When MnPd₂Cu in Fm3̄m, No. 225 is calculated with MACE-MPA-0 (machine-learned potential), the V/N is 14 Å^3/atom.
When chalcopyrite AgAlS₂ (ε_[001] = +1%, uniaxial) is calculated with r²SCAN, the V/N is 21 Å^3/atom. As measured, unstrained AgAlS2 (I-42d) has a volume of 20.80 Å³/atom (diffraction).